Simulation summary

With PET-OMAD-S+D3(BJ) (machine-learned potential), we obtain for orthorhombic GaSc2N3 (Cmcm) (biaxial ε∥ = -1.5%, (100) plane) a volume per atom of 12.0 Å³ per atom.

With PET-MAD-S 1.6 (machine-learned potential), we obtain for LaYSn2Sb2O12 (P31m) a volume per atom of 13.9 Å³ per atom.

Calculations on TiPt2S3Se3 (Cm) with rev-vdW-DF2 yield a volume per atom of 20.5 Å³ per atom.

With rMS-RPBEl, we obtain for Y2W (I4/mmm) a volume per atom of 26.6 Å³ per atom.

Calculations on hexagonal Y3RhAgPdGa3 (P-6) with GGA-PBEsol yield a volume per atom of 19.3 Å³ per atom.

Calculations on FeCoNi4 (P21/m) with r²SCAN yield a volume per atom of 10.8 Å³ per atom.

With HSE, we obtain for Ag2B2SSe3 (P1) (P1 order with 42% unlike pairs) a volume per atom of 18.2 Å³ per atom.

Calculations on orthorhombic Bi2GeO5 (Cmc21) with MACE-MPA-0 (machine-learned potential) yield a volume per atom of 15.2 Å³ per atom. Experiment gives it a volume of 14.46 Å³/atom (diffraction).

With PET-MAD-S 1.6 (machine-learned potential), we obtain for CaZnBiSb (I4/mmm) (-0.5% biaxial strain in the (100) plane) a volume per atom of 26.8 Å³ per atom.

Calculations on hexagonal Pd3Al (P63/mmc) with MACE-MPA-0 (machine-learned potential) yield a volume per atom of 15.0 Å³ per atom.

Calculations on hexagonal CsGdTe2 (P63/mmc) with MACE-MPA-0 (machine-learned potential) yield a volume per atom of 41.2 Å³ per atom.

With LAK, we obtain for Hf2ZrGeO8 (P-42m) a volume per atom of 10.9 Å³ per atom.

With r²SCAN, we obtain for Sn6S5 (C2/m) (+1.6% uniaxial strain along [001]) a volume per atom of 25.2 Å³ per atom.

With GGA-PBEsol, we obtain for cubic Cs2KVI6 (Fm-3m) a volume per atom of 43.2 Å³ per atom.

With r²SCAN, we obtain for tetragonal Sr4In2P (I41/amd) a volume per atom of 37.5 Å³ per atom.

Calculations on PuNi2Si2 (I4/mmm) with r²SCAN yield a volume per atom of 15.0 Å³ per atom.

With GGA-PBEsol, we obtain for PbV2O6 (P-31m) a volume per atom of 12.5 Å³ per atom.

Calculations on orthorhombic ordered NbSn1.5Ge0.5 (Fdd2) (uniaxially strained by -1.2% along [001]) with PET-MAD-S 1.6 (machine-learned potential) yield a volume per atom of 21.3 Å³ per atom.

With MACE-MPA-0 (machine-learned potential), we obtain for orthorhombic In7P3As3Sb (Imm2) a volume per atom of 29.1 Å³ per atom.

Calculations on tetragonal Nb4P5 (I4/m) (biaxial ε∥ = +0.5%, (001) plane) with GAM yield a volume per atom of 16.1 Å³ per atom.

With AM05, we obtain for trigonal Al3B3Sb4As2 (P3m1) a volume per atom of 21.6 Å³ per atom.

Calculations on cubic MgTaCo2 (Fm-3m) with DFT-LDA (remark: doubtful) yield a volume per atom of 12.7 Å³ per atom.

Calculations on monoclinic MgCdZn4S6 (Cm) with r²SCAN yield a volume per atom of 21.0 Å³ per atom.

Calculations on monoclinic Pb3Sn2CdTe6 (C2/m) (external pressure of 0.5 GPa) with SOGGA11 yield a volume per atom of 31.2 Å³ per atom.